{"compound": "AcTiO3", "space_group": "Pnma", "method": "r2SCAN+U", "total magnetic moment per atom [μB per atom]": 0.0}
{"compound": "CuMn4Li3P4", "space_group": "P4/nmm, No. 129", "method": "DFT (r2SCAN)", "total magnetic moment per atom [μB per atom]": 0.0}
{"compound": "PtZr3B3", "space_group": "Cmcm, No. 63", "method": "DFT (r2SCAN)", "total magnetic moment per atom [μB per atom]": 0.0}
{"compound": "Mo3ZrB2C2", "space_group": "Amm2, No. 38", "method": "DFT (r2SCAN)", "total magnetic moment per atom [μB per atom]": 0.0}
{"compound": "Zr3Os3BeSi2", "space_group": "P-62m", "method": "DFT (r2SCAN)", "total magnetic moment per atom [μB per atom]": 0.0}
{"compound": "W2Mn7N9", "space_group": "C2, No. 5", "method": "DFT (r2SCAN)", "remark": "the magnetic order is undecided", "total magnetic moment per atom [μB per atom]": 0.0}
{"compound": "Ni3EuSm4C", "space_group": "Pmmm, No. 47", "method": "DFT (r2SCAN)", "remark": "4f moments left out", "total magnetic moment per atom [μB per atom]": 0.0}
{"compound": "MoCoNi2O6", "space_group": "P-1, No. 2", "method": "r2SCAN+U", "total magnetic moment per atom [μB per atom]": 0.1}
{"compound": "SnHg2Cu2O5", "space_group": "P1, No. 1", "method": "r2SCAN+rVV10", "total magnetic moment per atom [μB per atom]": 0.0}
{"compound": "TaTiO4", "space_group": "I4_1md, No. 109", "method": "r2SCAN+U", "total magnetic moment per atom [μB per atom]": 0.0}
{"compound": "In2AsN", "space_group": "P41212", "method": "r2SCAN+rVV10", "total magnetic moment per atom [μB per atom]": 0.0}
{"compound": "Pd2La2S5", "space_group": "P4_2/m, No. 84", "method": "r2SCAN+rVV10", "total magnetic moment per atom [μB per atom]": 0.0}
{"compound": "MoAu2S4", "space_group": "C2/m, No. 12", "method": "r2SCAN+rVV10", "total magnetic moment per atom [μB per atom]": 0.0}
{"compound": "RhAl3O6", "space_group": "R-3, No. 148", "method": "r2SCAN+rVV10", "total magnetic moment per atom [μB per atom]": 0.0}
{"compound": "NbTi2O5", "space_group": "C2/m, No. 12", "method": "r2SCAN+U", "total magnetic moment per atom [μB per atom]": 0.0}
{"compound": "CoNiLi2O4", "space_group": "C2/c, No. 15", "method": "r2SCAN+U", "total magnetic moment per atom [μB per atom]": 0.0}
{"compound": "Mn2MoF7", "space_group": "C2", "method": "r2SCAN+U", "total magnetic moment per atom [μB per atom]": 0.0}
{"compound": "MnBeF6", "space_group": "Cc, No. 9", "method": "r2SCAN+U", "remark": "the magnetic order is undecided", "total magnetic moment per atom [μB per atom]": 0.4}
{"compound": "Ti2Ni3Bi3", "space_group": "P4/m", "method": "r2SCAN+rVV10", "total magnetic moment per atom [μB per atom]": 0.0}
{"compound": "In6B", "space_group": "P1, No. 1", "method": "DFT (r2SCAN)", "total magnetic moment per atom [μB per atom]": 0.0}
{"compound": "Zn2Nb2Se5", "space_group": "P3", "method": "r2SCAN+rVV10", "remark": "the magnetic order is undecided", "total magnetic moment per atom [μB per atom]": 0.1}
{"compound": "Ni2Fe3", "space_group": "C2/m, No. 12", "method": "DFT (PBEsol)", "total magnetic moment per atom [μB per atom]": 1.8, "measured": "Fe0.6Ni0.4 (alloy, Fm-3m): saturation moment per atom 1.673 μB (5 K, SQUID magnetometry)"}
{"compound": "HfSi6", "space_group": "Immm, No. 71", "method": "DFT (r2SCAN)", "total magnetic moment per atom [μB per atom]": 0.0}
{"compound": "Sc2PtS4", "space_group": "C2/c, No. 15", "method": "r2SCAN+rVV10", "total magnetic moment per atom [μB per atom]": 0.0}
{"compound": "FeNi", "space_group": "Pmma", "method": "DFT (r2SCAN)", "total magnetic moment per atom [μB per atom]": 1.8, "measured": "Fe0.5Ni0.5 (alloy, Fm-3m): saturation moment per atom 1.69 μB (experimental value quoted from Swartzendruber et al.)"}
{"compound": "Cu2NbHf", "space_group": "Pccm, No. 49", "method": "DFT (r2SCAN)", "total magnetic moment per atom [μB per atom]": 0.0}
{"compound": "VSrO3F", "space_group": "P2_1/c, No. 14", "method": "DFT (r2SCAN)", "total magnetic moment per atom [μB per atom]": 0.0}
{"compound": "Pd4S5", "space_group": "C2/m", "method": "r2SCAN+rVV10", "total magnetic moment per atom [μB per atom]": 0.0}
{"compound": "IrPtBr7", "space_group": "Fddd, No. 70", "method": "r2SCAN+rVV10", "total magnetic moment per atom [μB per atom]": 0.0}
{"compound": "ZnMo2O5", "space_group": "P21/c", "method": "DFT (r2SCAN)", "total magnetic moment per atom [μB per atom]": 0.0}
{"compound": "PdV3Sb4", "space_group": "Cmcm, No. 63", "method": "DFT (r2SCAN)", "total magnetic moment per atom [μB per atom]": 0.0}
{"compound": "SbB2O3F3", "space_group": "P1, No. 1", "method": "r2SCAN+rVV10", "total magnetic moment per atom [μB per atom]": 0.0}